{"compound": "BrCl3CsOV", "space_group": "P1", "method": "PBEsol", "remark": "without LO-TO splitting", "maximum zone-center phonon frequency (no LO-TO splitting) [cm⁻¹]": 1043}
{"compound": "CrMo3TiZr", "space_group": "R3m", "method": "PBEsol", "remark": "without LO-TO splitting", "maximum zone-center phonon frequency (no LO-TO splitting) [cm⁻¹]": 360}
{"compound": "Cl3GeH4N", "space_group": "R3", "system": "at p = 2 GPa", "method": "r2SCAN+D3(BJ)", "remark": "without LO-TO splitting", "maximum zone-center phonon frequency (no LO-TO splitting) [cm⁻¹]": 3407}
{"compound": "NbS2Te2Zr", "space_group": "Cm", "method": "r2SCAN+D3(BJ)", "remark": "without LO-TO splitting", "maximum zone-center phonon frequency (no LO-TO splitting) [cm⁻¹]": 333}
{"compound": "CaHgO2", "space_group": "P63/mmc", "method": "PBEsol", "remark": "without LO-TO splitting", "maximum zone-center phonon frequency (no LO-TO splitting) [cm⁻¹]": 728}
{"compound": "ordered Hf0.5Ti0.5Se2", "space_group": "P2/m", "method": "r2SCAN+D3(BJ)", "remark": "without LO-TO splitting", "maximum zone-center phonon frequency (no LO-TO splitting) [cm⁻¹]": 276}
{"compound": "MoNb3W4", "space_group": "Cm", "system": "+1.5% (001) biaxial strain, out-of-plane dimension fixed", "method": "PBEsol", "remark": "without LO-TO splitting", "maximum zone-center phonon frequency (no LO-TO splitting) [cm⁻¹]": 265}
{"compound": "FeO6Sr2Ta", "space_group": "Fm-3m", "method": "PBEsol", "remark": "not the ground state; without LO-TO splitting", "maximum zone-center phonon frequency (no LO-TO splitting) [cm⁻¹]": 819}
{"compound": "InPSn", "space_group": "F-43m", "method": "HSE06", "remark": "doubtful; without LO-TO splitting", "maximum zone-center phonon frequency (no LO-TO splitting) [cm⁻¹]": 92}
{"compound": "ordered Mg0.25Cd0.75S", "space_group": "P-43m", "method": "PET-OMat-S (machine-learned potential)", "remark": "without LO-TO splitting", "maximum zone-center phonon frequency (no LO-TO splitting) [cm⁻¹]": 315}
{"compound": "PtNiSi4", "space_group": "R-3m", "method": "PET-OMAD-S (machine-learned potential)", "remark": "without LO-TO splitting", "maximum zone-center phonon frequency (no LO-TO splitting) [cm⁻¹]": 352}
{"compound": "2H-S2Ta", "system": "+1.5% isotropic strain within the (0001) plane", "lab value": "unstrained S2Ta (2H, P63/mmc): highest zone-centre phonon = 404 cm⁻¹ (single crystal, 300 K, Raman spectroscopy)", "method": "rVV10", "remark": "without LO-TO splitting", "maximum zone-center phonon frequency (no LO-TO splitting) [cm⁻¹]": 380}
{"compound": "alpha-Ga2O3", "space_group": "R-3c", "system": "+3% isotropic strain within the (10-10) plane", "lab value": "Ga2O3 (corundum, R-3c): highest zone-centre phonon = 686.7 cm⁻¹ (film, Raman scattering)", "method": "r2SCAN", "remark": "without LO-TO splitting", "maximum zone-center phonon frequency (no LO-TO splitting) [cm⁻¹]": 670}
{"compound": "ordered Sn0.2Si0.8C", "space_group": "Imm2", "method": "r2SCAN", "remark": "without LO-TO splitting", "maximum zone-center phonon frequency (no LO-TO splitting) [cm⁻¹]": 876}
{"compound": "CuHSe", "space_group": "P-1", "method": "r2SCAN+D3(BJ)", "remark": "without LO-TO splitting", "maximum zone-center phonon frequency (no LO-TO splitting) [cm⁻¹]": 4285}
{"compound": "Na3AgO2", "space_group": "Ibam", "method": "PBEsol", "remark": "without LO-TO splitting", "maximum zone-center phonon frequency (no LO-TO splitting) [cm⁻¹]": 478}
{"compound": "NbPt2", "space_group": "Immm", "system": "+1.6% isotropic strain within the (001) plane", "method": "PET-MAD-S 1.6 (machine-learned potential)", "remark": "without LO-TO splitting", "maximum zone-center phonon frequency (no LO-TO splitting) [cm⁻¹]": 176}
{"compound": "CN4Si2", "space_group": "Aea2", "system": "ε_[100] = +2.4%, uniaxial", "method": "r2SCAN", "remark": "without LO-TO splitting", "maximum zone-center phonon frequency (no LO-TO splitting) [cm⁻¹]": 2336}
{"compound": "F6NiPt", "space_group": "R-3", "system": "+1.5% (10-10) biaxial strain, out-of-plane dimension fixed", "method": "HSE06", "remark": "without LO-TO splitting", "maximum zone-center phonon frequency (no LO-TO splitting) [cm⁻¹]": 637}
{"compound": "MgPtPdSi", "space_group": "F-43m", "method": "HSE06", "remark": "without LO-TO splitting", "maximum zone-center phonon frequency (no LO-TO splitting) [cm⁻¹]": 311}
{"compound": "CGaZr2", "space_group": "R3m", "method": "PET-OMat-S (machine-learned potential)", "remark": "without LO-TO splitting", "maximum zone-center phonon frequency (no LO-TO splitting) [cm⁻¹]": 568}
{"compound": "AsBe4Li4P3", "space_group": "Imm2", "method": "PET-MAD-S 1.6 (machine-learned potential)", "remark": "without LO-TO splitting", "maximum zone-center phonon frequency (no LO-TO splitting) [cm⁻¹]": 709}
{"compound": "MgHgZn2Te4", "space_group": "P3m1", "system": "-3% biaxial strain in the (0001) plane, other dimensions held", "method": "PBEsol", "remark": "without LO-TO splitting", "maximum zone-center phonon frequency (no LO-TO splitting) [cm⁻¹]": 298}
{"compound": "AgTiZr2", "space_group": "P42/mmc", "method": "EAM (force field)", "remark": "without LO-TO splitting", "maximum zone-center phonon frequency (no LO-TO splitting) [cm⁻¹]": 335}